Zn₆Te₅Se in Cm; HSE06 hybrid DFT; maximum phonon frequency at Γ (simulation cell): 204.1 cm-1
WY₆O₁₂ in R3̄; PET-MAD-S 1.6 (machine-learned potential); maximum phonon frequency at Γ (simulation cell): 784.1 cm-1
Ga₄As₃P in P4̄3m; GGA-PBEsol; maximum phonon frequency at Γ (simulation cell): 337.0 cm-1; E_mix (ref. GaP and GaAs, both F4̄3m): 5.759 meV per atom
Sb2Se2S in C2/m; rVV10; maximum phonon frequency at Γ (simulation cell): 202.4 cm-1
CsIO₃ in R3m; r2SCAN meta-GGA; maximum phonon frequency at Γ (simulation cell): 794.0 cm-1
PbSn3Se4 in Cmmm; GGA-PBEsol; maximum phonon frequency at Γ (simulation cell): 147.5 cm-1
NbTl₂IO₆ in R3m; BEEF-vdW; maximum phonon frequency at Γ (simulation cell): 835.3 cm-1
GaB₃N₄ in P4̄3m; HSE06 hybrid DFT; maximum phonon frequency at Γ (simulation cell): 1055 cm-1; E_mix (ref. GaN and BN, both F4̄3m): 359.8 meV per atom
HgTlRbS₂ in P2/c; r2SCAN meta-GGA; maximum phonon frequency at Γ (simulation cell): 353.3 cm-1
HfAg₂Br₂Cl₄ in C2/m; r2SCAN+D3(BJ); maximum phonon frequency at Γ (simulation cell): 301.6 cm-1; E_mix (ref. Ag₂HfCl₆ and Ag₂HfBr₆, both P3̄1m): -1.366 meV per atom
B2 AlCo in Pm3̄m; r2SCAN meta-GGA; maximum phonon frequency at Γ (simulation cell): 407.8 cm-1; Poisson's ratio (Hill): 0.220; longitudinal wave speed cL in a polycrystal: 7.771 km s⁻¹; S-wave velocity of the polycrystalline material: 4.658 km s⁻¹; Debye temperature derived from elastic moduli: 685.3 K; vs experimental value: Debye temperature 630 K (calorimetric, adiabatic low-temperature calorimetry)
ZrSrN₂ in R3̄m; HSE03; maximum phonon frequency at Γ (simulation cell): 605.8 cm-1
AuF₃ in R3̄m; DFT-LDA; maximum phonon frequency at Γ (simulation cell): 577.9 cm-1
ZnSrNaAs in Imm2; PET-OMat-S (machine-learned potential); maximum phonon frequency at Γ (simulation cell): 160.4 cm-1
CuPt₂Pd in P4/mmm; GGA-PBEsol; maximum phonon frequency at Γ (simulation cell): 248.6 cm-1
Al₂Ni₂RuGe in I4/mmm; SevenNet-0 (machine-learned potential); maximum phonon frequency at Γ (simulation cell): 326.0 cm-1